Calculated properties

Ti3TaCo12 [R-3m, No. 166], -1.2% biaxial strain in the (0001) plane | LDA | V/N 10.6 Å³ per atom
Ga4AlP2As3 [R3m, No. 160] | PBE+D4 | V/N 21.8 Å³ per atom
TaTeF2 [P4/mmm, No. 123] | WC | V/N 21.8 Å³ per atom
Co3NiSi8 [I4/mmm, No. 139] | PBE | V/N 13.0 Å³ per atom
Ru2PtNi [P4/mmm, No. 123], -1.2% uniaxial strain along [100] | PBEsol | V/N 13.1 Å³ per atom
FeNiF4 [Cmmm] | PBE | V/N 12.0 Å³ per atom
InAl2NP2 [P3m1] | PBE | V/N 19.0 Å³ per atom
Cd3S2Te [P-3m1, No. 164] | PBE | V/N 23.3 Å³ per atom
Li2H2SbCl [Pm, No. 6], at 5 GPa | PET-OMat-S (machine-learned potential) | V/N 14.2 Å³ per atom
BiNbO4 [Cmmm, No. 65] | PBEsol | V/N 14.0 Å³ per atom [experimental value: BiNbO4 (P-1): volume = 13.55 Å³/atom (diffraction)]
YScAlN3 [Imm2, No. 44], -1% biaxial strain in the (010) plane | PET-OMat-S (machine-learned potential) | V/N 11.6 Å³ per atom
NiSi [P6_3/mmc, No. 194], started as wurtzite | PBEsol | V/N 15.0 Å³ per atom [experimental value: NiSi (Pnma): volume = 12.15 Å³/atom (diffraction)]
BeHg3Zn2Se6 [Cm, No. 8] | r2SCAN | V/N 25.1 Å³ per atom
CuAu-I ordered InGaAs2 [P-4m2, No. 115] | PBE+D3(BJ) | V/N 25.7 Å³ per atom
NiSi2 [Fm-3m] | rSCAN | V/N 13.0 Å³ per atom [experimental value: volume = 13.17 Å³/atom (diffraction)]
SnSiO4 [P2_1, No. 4] | MACE-MPA-0 (machine-learned potential) | V/N 18.8 Å³ per atom
alpha-CsCl | PBEsol+D3(BJ) | V/N 31.7 Å³ per atom [experimental value: volume = 34.84 Å³/atom (diffraction)]
ZnSe | TPSS | V/N 23.1 Å³ per atom [experimental value: volume = 22.76 Å³/atom (diffraction)]
Zr2Br3Cl5 [P1, No. 1] | PET-MAD-S 1.6+D3(BJ) (machine-learned potential) | V/N 29.4 Å³ per atom
Mn3SnAs4O16 [Pm, No. 6] | PBE+U | V/N 13.9 Å³ per atom
Au2AsPO8 [C2, No. 5], +1.5% biaxial strain in the (001) plane | SevenNet-l3i5 (machine-learned potential) | V/N 16.2 Å³ per atom
NbZn2 [Fd-3m, No. 227] | r2SCAN | V/N 14.7 Å³ per atom [experimental value: NbZn2 (P63/mmc): volume = 15.02 Å³/atom (diffraction)]
Mn3Co6Ga2Sn [P-3m1, No. 164], -2.4% uniaxial strain along [0001] | CHGNet 0.3.0 (machine-learned potential) | V/N 12.2 Å³ per atom
Ta2Nb2VMoN6 [P-6, No. 174] | PET-OMAD-S (machine-learned potential) | V/N 10.8 Å³ per atom
Y3Co6Sb5 [Pmmn] | PBE | V/N 18.6 Å³ per atom
WMoO6 [P4mm, No. 99] | PBE | V/N 14.4 Å³ per atom
ZrO2 [Pbcn, No. 60] | PBEsol (remark: doubtful: it relaxed to a cell whose proportions differ from the given one's by over 8%) | V/N 11.2 Å³ per atom [experimental value: ZrO2 (P21/c): volume = 11.88 Å³/atom (diffraction)]
CuAu-ordered GaAlAs2, -1.5% uniaxial strain along [100] | MACE-MPA-0 (machine-learned potential) | V/N 23.4 Å³ per atom
CaHgC2O6 [R-3, No. 148] | PBEsol | V/N 12.2 Å³ per atom
NiCu5 [C2/m, No. 12], +1% biaxial strain in the (001) plane | EAM (force field) | V/N 11.9 Å³ per atom
HfZrO4 [Cmmm] | PBE | V/N 12.9 Å³ per atom
SnGe5Si2 [R3m, No. 160], at 3 GPa | PET-OMat-S (machine-learned potential) | V/N 23.3 Å³ per atom